Computed values

Calculations on 1T-platinum diselenide with rev-vdW-DF2 yield a DOS near EF (about ±0.2 eV) of 0.203 states/eV per atom.
With DFT (PBEsol), we obtain for Ti2N2O (space group Cmc2_1) (-3% biaxial strain parallel to (100)) a me* of 1.17 m₀.
With MACE-MPA-0 (machine-learned potential), we obtain for SnSi3C2Ge2 (space group Pmm2) (+0.8% biaxial strain in the (001) plane) (remark: doubtful: it relaxed to a cell whose proportions differ from the given one's by over 8%) an atomic volume of 16.8 Å³ per atom.
Calculations on SnSi5 (space group P3m1) (+0.5% biaxial strain in the (0001) plane) with DFT (PBE) yield an out-of-plane strain ε⊥ for the (0001) orientation of -0.203 %.
With DFT (PBEsol), we obtain for Al4AsSb3 (space group Amm2) (remark: without LO-TO splitting) a highest optical phonon frequency at Γ of 348 cm⁻¹.
With DFT (PBEsol), we obtain for Cd2PbO4 (space group Pbam) an atomic volume of 13.4 Å³ per atom.
Calculations on CoPt2Ni (space group I-4m2) with DFT (PBE) yield a DOS near EF (about ±0.2 eV) of 1.145 states/eV per atom, a mean Fermi velocity ⟨vF⟩ of 2.977 10⁵ m/s, a spin polarisation in the vicinity of the Fermi level of -59.52 % and a highest spin magnetic moment among all atomic sites of 1.923 μ_B.
With rev-vdW-DF2, we obtain for FeBi2S4 (space group Pnma) (pressurized to 3 GPa) (remark: doubtful) a calculated minimum direct energy gap of 0.462 eV.
Calculations on zinc blende cadmium(II) oxide with rSCAN yield an atomic volume of 16.2 Å³ per atom. Measurements on CdO (Fm-3m) find a volume of 12.94 Å³/atom (diffraction).
Calculations on BaCaTi2O6 (space group Pm) (pressurized to 4 GPa) with PET-OMat-S (machine-learned potential) yield an atomic volume of 12.3 Å³ per atom.
Calculations on theta-Al2O3 (space group C2/m) (+3% uniaxial strain along [010]) with DFT (PBE) yield a me* of 0.36 m₀.
With DFT (r2SCAN), we obtain for zinc(II) sulfide (ZnS) (space group P6_3/mmc) an atomic volume of 16.4 Å³ per atom. Experiment gives ZnS (P63mc) a volume of 19.81 Å³/atom (diffraction).
Calculations on CaCu5-type LaCo5 (space group P6/mmm) (+2.4% biaxial strain in the (11-20) plane) with PET-OMat-S (machine-learned potential) yield an atomic volume of 14.7 Å³ per atom. In experiments on unstrained LaCo5 (P6/mmm), the volume is 14.96 Å³/atom (diffraction).
With PET-OMat-S (machine-learned potential), we obtain for Mn3NiN (space group P4/mmm) (-0.5% uniaxial strain along [110]) an atomic volume of 11.1 Å³ per atom. Measurements on unstrained Mn3NiN (Pm-3m) find a volume of 11.74 Å³/atom (diffraction).
With DFT (PBE), we obtain for MoAl2 (space group I4_1/amd) ((001)-plane biaxial strain: +2%, cell clamped out of plane) a DOS near EF (about ±0.4 eV) of 0.820 states/eV per atom, an energy relative to the unstrained structure of 11.18 meV per atom and an average in-plane stress (tensile positive) of 5.673 GPa.
With optB88-vdW, we obtain for MnZnO2 (space group Pmc21) (-3% biaxial strain in the (001) plane) a highest spin magnetic moment among all atomic sites of 4.501 μ_B, an energy relative to the unstrained structure of 11.12 meV per atom and an average in-plane stress (tensile positive) of -4.612 GPa.
With DFT (PBEsol), we obtain for Ba2SrSi6N2O12 (space group P3) an atomic volume of 13.3 Å³ per atom.
Calculations on TaNbC2 (space group R-3m) with DFT (PBE) yield a DOS near EF (about ±0.2 eV) of 0.350 states/eV per atom, a mean Fermi velocity ⟨vF⟩ of 7.311 10⁵ m/s, a direction-averaged Drude plasma frequency of 7.120 eV, an ωp (basal plane) of 7.332 eV, an intraband plasma frequency ωp (E ∥ c) of 6.677 eV and a (ρλ)_avg over directions of 7.924 10⁻¹⁶ Ω m².
With vdW-DF-cx, we obtain for Heusler LuCu2In (space group Fm-3m) a heat of formation of -0.32 eV/atom.
Calculations on Ga3AlN4 (space group R3m) with DFT (PBE) yield a me* of 0.17 m₀.
Calculations on Na2CO3 (space group C2/m) (+2% biaxial strain in the (010) plane, other dimensions held) with DFT (r2SCAN) yield an energy relative to the unstrained structure of 2.905 meV per atom and an average in-plane stress (tensile positive) of 2.209 GPa.
Calculations on WMoS3Se (space group Cm) (+3% biaxial strain in the (100) plane) with r2SCAN+rVV10 yield a hole effective mass (harmonic mean over directions) of 0.583 m₀.
Calculations on InGaNAs (space group Cm) with PET-MAD-S 1.6 (machine-learned potential) yield a Debye temperature from elastic wave velocities of 321.8 K.
Calculations on HgP4 (space group P21/c) with AM05 yield a calculated energy band gap of 0.63 eV.
Calculations on SnGe (space group I-4m2) (at 2 GPa) with PBEsol+SOC yield a DOS near EF (about ±0.2 eV) of 0.412 states/eV per atom and a mean Fermi velocity ⟨vF⟩ of 12.79 10⁵ m/s.
Calculations on lanthanum oxyselenide (La2O2Se) (space group P-3m1) (-1% biaxial strain parallel to (0001)) with PET-OMat-S (machine-learned potential) yield an atomic volume of 20.7 Å³ per atom. When unstrained La2O2Se (P-3m1) is measured, the volume is 20.44 Å³/atom (diffraction).
Calculations on HfSnF8 (space group P2) with PET-MAD-S 1.6+D3(BJ) (machine-learned potential) yield a softest optical mode frequency at q = 0 (negative if unstable) of 102.0 cm⁻¹.
Calculations on Cd2As3I (space group C2/c) ((001)-plane biaxial strain: +4.5%, cell clamped out of plane) with DFT (PBEsol) (remark: doubtful) yield a me* of 0.28 m₀.
Calculations on AlB3N3P (space group Imm2) with GFN1-xTB (tight binding) yield a hole effective mass (harmonic mean over directions) of 1.111 m₀.
Calculations on Ag2Cu2Al (space group R3m) (uniaxial ε_[0001] = +3.6%, ε⊥ = 0) with BLYP yield an energy relative to the unstrained structure of 8.409 meV per atom and a uniaxial stress σ (positive in tension) of 4.266 GPa.
With r2SCAN+D4, we obtain for LiCaGa (space group P-6m2) (-0.8% biaxial strain parallel to (0001)) a DOS near EF (about ±0.2 eV) of 0.770 states/eV per atom.
With DFT (PBEsol), we obtain for Be2RuPt (space group P4/mmm) an atomic volume of 10.8 Å³ per atom.